Simulation summary

Q: What does PBE0 give for F$_{5}$RbSi (Pna2$_{1}$, orthorhombic)?
A: The total magnetic moment per atom is 0.00 μ_B/atom.

Task: estimate the r2SCAN+rVV10 result for BaCsSb (Pnma, orthorhombic).
Answer: mass per unit volume 4.59 g/cm3, energy relative to competing phases -42 meV atom⁻¹ and cohesive energy of the solid 2.95 eV/atom

Task: estimate the DFT-PBE result for Pt$_{3}$U (P6$_{3}$/mmc, hexagonal).
Answer: mass per unit volume 18.97 g/cm3, energy relative to competing phases -97 meV atom⁻¹, cohesive energy of the solid 6.46 eV/atom and total DOS at the Fermi energy 1.40 per eV per atom
Measurements on it find a density of 19.43 g/cm³ (DO19 type, X-ray density, X-ray diffraction).

Task: estimate the DFT-HSE06 result for CaPtO3 (Cmcm).
Answer: computed smallest valence-to-conduction band separation at the same k-point 3.26 eV, mass per unit volume 8.29 g/cm3 and energy relative to competing phases 7 meV atom⁻¹

Q: What does DFT-r2SCAN give for rock-salt MnN?
A: The mass per unit volume is 6.23 g/cm3, the energy relative to competing phases is -97 meV atom⁻¹, the cohesive energy of the solid is 4.60 eV/atom and the total DOS at the Fermi energy is 0.30 per eV per atom.

Task: estimate the r2SCAN+U+rVV10 result for RbMnBr3 (P63/mmc).
Answer: cell volume per atom 30.8 Å3/atom
As measured, RbMnBr3 (P63/mmc) has a volume of 31.43 Å³/atom (diffraction).

Q: What does DFT-PBE give for CaFeO2 (P4/mmm)?
A: The cell volume per atom is 11.9 Å3/atom.
As measured, it has a volume of 12.69 Å³/atom (diffraction).

Task: estimate the DFT-r2SCAN result for C$_{2}$N$_{2}$PtZn (I4/mmm, tetragonal).
Answer: ΔH$_{f}$ 0.22 eV/atom

Task: estimate the DFT-PBEsol result for CaMnNi$_{2}$P$_{2}$ (P-3m1, trigonal).
Answer: mass per unit volume 5.36 g/cm3 and total DOS at the Fermi energy 0.58 per eV per atom

Task: estimate the r2SCAN+rVV10 result for KBa4BiP2 (C2/c) (no spin).
Answer: cell volume per atom 38.6 Å3/atom

Task: estimate the DFT-r2SCAN result for NdVO2N (Pna21).
Answer: cell volume per atom 11.6 Å3/atom

Task: estimate the r2SCAN+rVV10 result for fluorite-type Br$_{2}$Sr.
Answer: bulk modulus 33 GPa

Task: estimate the r2SCAN+U result for Cr$_{2}$F$_{12}$GaK$_{4}$ (I4$_{1}$md, tetragonal).
Answer: cell volume per atom 14.4 Å3/atom

Q: What does DFT-HSE06 give for AgLiTe$_{4}$Y$_{2}$ (P3m1, trigonal)?
A: The cell volume per atom is 30.4 Å3/atom.

Q: What does r2SCAN+U give for MnO$_{4}$Os (I4$_{1}$md, tetragonal)?
A: The mass per unit volume is 8.07 g/cm3 and the total DOS at the Fermi energy is 0.284 per eV per atom.

Q: What does DFT-PBE give for NiCoSe2 (P-3m1)?
A: The total magnetic moment per atom is 0.00 μ_B/atom.